We ran Boltzmann equation in PET-OMat, on a structure that the potential relaxed and DFT didn't on potassium dithioferrate (KFeS2) (space group C2/c, #15) (temperature: 300) (remark: without scattering by spins) and found that its lattice contribution to the thermal conductivity along b at 300 K (Boltzmann transport, ML interatomic potential) is 0.49 W/(m K) and its κ_L along c at 300 K (MLIP-BTE) is 2.64 W/(m K).

We ran Boltzmann equation in PET-OMat, on a structure that the potential relaxed and DFT didn't on AuVS2 (space group P63/mmc, #194) (temperature: 300) (remark: without scattering by spins) and found that its lattice contribution to the thermal conductivity along b at 300 K (Boltzmann transport, ML interatomic potential) is 31.65 W/(m K) and its κ_L along c at 300 K (MLIP-BTE) is 32.06 W/(m K).

When La2Cu2O5 (space group P42/m, #84) (temperature: 300) is calculated with Boltzmann equation in PET-OMat, on a structure that the potential relaxed and DFT didn't (remark: without scattering by spins), the lattice contribution to the thermal conductivity along b at 300 K (Boltzmann transport, ML interatomic potential) is 4.08 W/(m K) and the κ_L along c at 300 K (MLIP-BTE) is 4.56 W/(m K).

We ran Boltzmann equation in PET-OMat, on a structure that the potential relaxed and DFT didn't on Fe2F5 (space group P-1, #2) (temperature: 300) (remark: without scattering by spins) and found that its lattice contribution to the thermal conductivity along b at 300 K (Boltzmann transport, ML interatomic potential) is 1.21 W/(m K) and its κ_L along c at 300 K (MLIP-BTE) is 2.02 W/(m K).

As measured, RuAl2 (Fddd) has a thermal conductivity of 13 W/(m K) (polycrystal, 89% dense, 295 K, total conductivity of a poor electrical conductor). We ran Boltzmann equation in PET-MAD, on a structure that the potential relaxed and DFT didn't on RuAl2 (space group I4/mmm, #139) (temperature: 300) (remark: without scattering by electrons) and found that its lattice contribution to the thermal conductivity along b at 300 K (Boltzmann transport, ML interatomic potential) is 20.09 W/(m K) and its κ_L along c at 300 K (MLIP-BTE) is 20.60 W/(m K).

When YTaRu4Sn2 (space group P4/mmm) (temperature: 300) is calculated with Boltzmann equation in PET-MAD, on a structure that the potential relaxed and DFT didn't (remark: without scattering by electrons), the lattice contribution to the thermal conductivity along b at 300 K (Boltzmann transport, ML interatomic potential) is 15.43 W/(m K) and the κ_L along c at 300 K (MLIP-BTE) is 10.11 W/(m K).

We ran Boltzmann equation in PET-OMat, on a structure that the potential relaxed and DFT didn't on Mg2NiO3 (space group C2/m) (temperature: 300) (remark: without scattering by spins) and found that its lattice contribution to the thermal conductivity along b at 300 K (Boltzmann transport, ML interatomic potential) is 17.86 W/(m K) and its κ_L along c at 300 K (MLIP-BTE) is 18.63 W/(m K).

We ran Boltzmann equation in PET-OMat, on a structure that the potential relaxed and DFT didn't on Mg2MnAu3Sb3 (space group Imm2) (temperature: 300) (remark: without scattering by electrons or spins; metallic, and in good metals electrons carry most of the heat; the lattice part leaves out scattering by electrons, so may be too high) and found that its lattice contribution to the thermal conductivity along b at 300 K (Boltzmann transport, ML interatomic potential) is 1.93 W/(m K) and its κ_L along c at 300 K (MLIP-BTE) is 2.28 W/(m K).

When Mg8Ni3Mn2O13 (space group P-1) (temperature: 300) is calculated with Boltzmann equation in PET-OMat, on a structure that the potential relaxed and DFT didn't (remark: without scattering by spins), the lattice contribution to the thermal conductivity along b at 300 K (Boltzmann transport, ML interatomic potential) is 10.12 W/(m K) and the κ_L along c at 300 K (MLIP-BTE) is 8.49 W/(m K).

We ran Boltzmann equation in PET-MAD, on a structure that the potential relaxed and DFT didn't on CaPtSn2O6 (space group Cmmm, #65) (temperature: 300) (remark: without scattering by electrons) and found that its lattice contribution to the thermal conductivity along b at 300 K (Boltzmann transport, ML interatomic potential) is 15.00 W/(m K) and its κ_L along c at 300 K (MLIP-BTE) is 20.80 W/(m K).

When GeV2O6 (space group C2/m, #12) (temperature: 300) is calculated with Boltzmann equation in PET-OMat, on a structure that the potential relaxed and DFT didn't (remark: without scattering by spins), the lattice contribution to the thermal conductivity along b at 300 K (Boltzmann transport, ML interatomic potential) is 22.21 W/(m K) and the κ_L along c at 300 K (MLIP-BTE) is 11.66 W/(m K).

We ran Boltzmann equation in PET-MAD, on a structure that the potential relaxed and DFT didn't on ZnGe7As2 (space group I-4m2, #119) (temperature: 300) (remark: without scattering by electrons) and found that its lattice contribution to the thermal conductivity along b at 300 K (Boltzmann transport, ML interatomic potential) is 30.36 W/(m K) and its κ_L along c at 300 K (MLIP-BTE) is 20.38 W/(m K).

Measurements on CuO (C2/c) find a thermal conductivity of 17.7 W/(m K) (ceramic, 311 K, bulk density 6.76 g/cm3). When cupric oxide (CuO) (space group P42/m, #84) (temperature: 300, grain: 50) is calculated with Boltzmann equation in PET-OMat, on a structure that the potential relaxed and DFT didn't (remark: without scattering by spins), the lattice contribution to the thermal conductivity along b at 300 K (Boltzmann transport, ML interatomic potential) is 9.45 W/(m K), the κ_L along c at 300 K (MLIP-BTE) is 9.25 W/(m K) and the direction-averaged κ_L for 50 nm grains at 300 K from the phonon BTE with an MLIP is 5.63 W/(m K).

When Ni10Ge3O16 (space group R-3m, #166) (temperature: 300) is calculated with Boltzmann equation in PET-OMat, on a structure that the potential relaxed and DFT didn't (remark: without scattering by spins), the lattice contribution to the thermal conductivity along b at 300 K (Boltzmann transport, ML interatomic potential) is 12.77 W/(m K) and the κ_L along c at 300 K (MLIP-BTE) is 14.47 W/(m K).